We ran r2SCAN on GaSr$_2$SbO$_6$ (P2$_1$/m) and found that its theoretical lowest direct bandgap is 2.16 eV. When BiBaO$_2$Cl (Cmcm) is calculated with HSE06, the theoretical lowest direct bandgap is 4.36 eV, the ρ$_{calc}$ is 6.18 g/cm^3 and the energy above the lowest-energy combination of other phases is -52 meV per atom. Measurements on it find a band gap of 3.71 eV (powder, UV-vis diffuse reflectance). We ran HSE06 on ScAgP$_2$S$_6$ (P$\bar{3}$1c) and found that its theoretical lowest direct bandgap is 2.99 eV. When ordered Cs$_{0.5}$Rb$_{0.5}$Au (I4$_1$/amd) is calculated with PBE, the theoretical lowest direct bandgap is 2.25 eV. When the magnesium molybdenum sulfide MgMo$_3$S$_4$ (P$\bar{1}$) is calculated with r2SCAN, the theoretical lowest direct bandgap is 1.44 eV. We ran r2SCAN+U on FeMgOF$_3$ (Cc) and found that its theoretical lowest direct bandgap is 2.93 eV. We ran HSE06 on the lutetium mercury fluoride LuHgF$_3$ (Pm$\bar{3}$m) and found that its theoretical lowest direct bandgap is 4.34 eV. When TlSbO$_3$ (P$\bar{3}$) is calculated with HSE06, the theoretical lowest direct bandgap is 3.62 eV. When the lithium lanthanum vanadium oxide Li$_2$La$_2$V$_3$O$_{10}$ (I4/mmm) is calculated with r2SCAN+U, the theoretical lowest direct bandgap is 0.95 eV. We ran HSE06 on BeCN$_2$ (I$\bar{4}$2d) and found that its theoretical lowest direct bandgap is 5.86 eV. We ran HSE06 on Sr2AgAuP2 (Pmma) and found that its theoretical lowest direct bandgap is 0.35 eV. We ran HSEsol on beta-PbCsBr$_3$ and found that its theoretical lowest direct bandgap is 2.26 eV, its ρ$_{calc}$ is 4.92 g/cm^3 and its energy above the lowest-energy combination of other phases is 4 meV per atom. Measurements on PbCsBr3 (orthorhombic, Pnma) find a density of 4.87 g/cm³ (300 K). We ran r2SCAN+U+rVV10 on the manganese niobium iodide MnNbI$_6$ (R3) and found that its theoretical lowest direct bandgap is 0.14 eV. When Hg4AsI5 (Cmce) is calculated with HSE06, the theoretical lowest direct bandgap is 1.83 eV. When the nickel indium chloride NiInCl$_3$ (Pm$\bar{3}$m) is calculated with r2SCAN+U+rVV10, the theoretical lowest direct bandgap is 1.41 eV. We ran PBE on the calcium tin fluoride CaSn$_2$F$_6$ (P4$_2$/m) and found that its theoretical lowest direct bandgap is 4.01 eV.